Simulation summary

optB88-vdW gives 2H-WSSe a volume of 19.8 Å³/atom.
MACE-MPA-0 (machine-learned potential) predicts that LaYNb₂O₈ (C2, no. 5) has a volume of 13.6 Å³/atom.
rev-vdW-DF2 predicts that SnGe (F4̄3m, no. 216) has a volume of 30.3 Å³/atom.
PBEsol gives wurtzite SiGe (P63mc) (+2.4% biaxial strain in the (10-10) plane) a volume of 22.2 Å³/atom.
PBEsol predicts that Sr₂TiTaO₆ (P4/mmm, no. 123) (ε_biax = +0.75% in the (001) plane) has a volume of 12.6 Å³/atom.
PBE predicts that K₂SnI₆ (P4/mnc, no. 128) has a volume of 44.0 Å³/atom.
PBEsol predicts that NaZnHBr₂ (Pmmm, no. 47) (at 5 GPa) has a volume of 17.5 Å³/atom.
rev-vdW-DF2 predicts that wurtzite CdSe (P63mc) (+1% uniaxial strain along [0001]) has a volume of 29.9 Å³/atom. Experiment gives unstrained CdSe (P63mc) a volume of 28.05 Å³/atom (diffraction).
PBEsol gives Zr₄Nb₂CN₅ (Pm, no. 6) (ε_biax = -1% in the (100) plane) a volume of 11.3 Å³/atom.
optB88-vdW predicts that alpha-hafnium has a volume of 22.1 Å³/atom. Experimentally, it has a volume of 22.35 Å³/atom (diffraction).
r²SCAN+D3(BJ) gives inverse perovskite Ba₃PbO (ε_biax = -2.4% in the (001) plane) a volume of 31.5 Å³/atom. In the lab, unstrained Ba3PbO (Pm-3m) shows a volume of 32.54 Å³/atom (diffraction).
PET-MAD-S 1.6 (machine-learned potential) gives CuSe (Cmcm) (+2.25% uniaxial strain along [001]) a volume of 20.1 Å³/atom. When unstrained CuSe (P63/mmc) is measured, the volume is 19.31 Å³/atom (diffraction).
SevenNet-0 (machine-learned potential) predicts that potassium hexachlorotungstate(IV) (Fm3̄m, no. 225) (ε_biax = +1% in the (001) plane) has a volume of 28.6 Å³/atom.
PBEsol predicts that Au₄TiS₄ (I4̄2m, no. 121) has a volume of 20.9 Å³/atom.
PBE gives Cs₂Li₂SiO₄ (P1̄, no. 2) (ε_biax = -3.6% in the (100) plane) a volume of 15.9 Å³/atom.
LDA predicts that ZnBi (Pbca) (+4.5% biaxial strain in the (001) plane) has a volume of 26.8 Å³/atom. When unstrained ZnBi (P63mc) is measured, the volume is 33.44 Å³/atom (diffraction).
PET-OMat-S (machine-learned potential) gives Cs₂Ge₂Cl₃Br₃ (Cm, no. 8) (at 0.5 GPa) a volume of 34.8 Å³/atom.
LDA predicts that Sn₅SSe₄ (R3̄m, no. 166) has a volume of 25.1 Å³/atom.
PET-OMat-S (machine-learned potential) gives ZrNi₄Zn (F4̄3m, no. 216) (ε_biax = -0.8% in the (110) plane) a volume of 12.8 Å³/atom.
PBEsol gives PbBi₂Te₄ (I4̄m2, no. 119) (at 3 GPa) a volume of 32.8 Å³/atom.
PET-OMat-S (machine-learned potential) predicts that tetragonal Zr₂Fe has a volume of 18.7 Å³/atom. In experiments on Zr2Fe (I4/mcm), the volume is 19.01 Å³/atom (diffraction).
MACE-MPA-0 (machine-learned potential) gives B2 MnHg (ε_biax = +3% in the (111) plane) a volume of 19.1 Å³/atom. When unstrained MnHg (Pm-3m) is measured, the volume is 18.21 Å³/atom (diffraction).
RPBE gives chalcopyrite CuGaSe2 (I-42d) a volume of 24.6 Å³/atom. Measurements on it find a volume of 21.76 Å³/atom (293 K, diffraction).
PBE gives NiAgAl₃ (P3m1, no. 156) a volume of 15.9 Å³/atom.